WC gives the neutral Ti vacancy (VTi) in TiPtAl (space group P6_3/mmc) (36-atom cell, from the pure elements) (remark: doubtful: it includes the strain energy of another functional's geometry) an energy of formation of 2.05 eV. HSE06 predicts that a neutral Mg-on-Zn antisite (site 2 of 2) in MgZn2O3 (space group Pmn21) (48-atom cell) has a calculated largest Eg near the Fermi energy of 3.062 eV and a calculated energy gap between occupied and unoccupied states of 3.062 eV. When MgZn2O3 (alloy, P63mc) is measured, the band gap is 3.99 eV (film, optical transmission). HISS predicts that the (11-20) surface of CdHg3Te4 (space group R3m) (9.2 Å film) (remark: doubtful: the cells may differ in a second way, such as a distortion that only some of them made, so their differences needn't come from the stated change) has a calculated lowest direct bandgap of 1.718 eV. PBEsol+SOC predicts that the (001) surface of Ga2Al (space group P4/mmm) (6.1 Å film) has a calculated Eg of 0.00 eV. PBEsol predicts that SrAl5Ga (space group P4mm) has a cell volume per atom of 21.2 Å3/atom. r2SCAN gives WAl5 (space group P6_322) a N(E) within ~0.4 eV of EF of 0.174 states/eV per atom. HSE06 predicts that the (111) surface of IrRh3 (space group Pm-3m) (4.4 Å film) (remark: doubtful: it includes the strain energy of another functional's geometry) has a surface energy γ of 2.35 J/m². PBEsol predicts that a C dopant on a N site (CN) (site 2 of 2) in Hf4CrN3 (space group P6_3/mmc) (5.56% C) has a N(E) within ~0.4 eV of EF of 0.479 states/eV per atom, a spin polarization near the Fermi level of 5.65 %, a total spin magnetic moment of the cell of 13.81 μB and a maximum local spin moment of 2.358 μB. optB88-vdW predicts that NbAu4Ag (space group P4/mmm) has a N(E) within ~0.4 eV of EF of 0.498 states/eV per atom. vdW-DF-C09 predicts that the (0001) surface of Rh7Ni2 (space group P-31m) (12.8 Å film) has a magnetic moment per atom of 0.30 μ_B/atom. r2SCAN predicts that Lu2Zr2O7 (space group C2/m) has a cell volume per atom of 15.8 Å3/atom. PET-OMat-S (machine-learned potential) gives the (100) surface of Zr2WSi2 (space group P4/mbm) (10.0 Å film) a surface energy γ of 2.38 J/m². r2SCAN gives the (010) surface of Hg2Zn3Se3Te2 (space group Cm) (8.5 Å film) a calculated Eg of 1.52 eV. PBEsol predicts that Sb substituting for S in UPS (space group P4/nmm) (6.25% Sb) has a lattice parameter along the a axis of 3.741 Å, a c-axis length of 7.760 Å, an average distance from the dopant site to its 5 nearest neighbors of 2.896 Å and a relative change in volume per atom of 1.418 %. r2SCAN predicts that an As dopant on a P site (AsP) (7-fold site) in Sc3P2 (space group Pnma) (1 in 16) has a lattice parameter along the a axis of 6.958 Å, a lattice constant b of 3.776 Å, a c-axis length of 14.46 Å, an average distance from the dopant site to its 7 nearest neighbors of 2.717 Å and a relative change in volume per atom of 0.504 %. PET-MAD-S 1.6 (machine-learned potential) predicts that a neutral native Al interstitial (Al_i) in Al3N2As (space group P3m1) (48-atom cell, from the pure elements) has an energy of formation of 3.16 eV.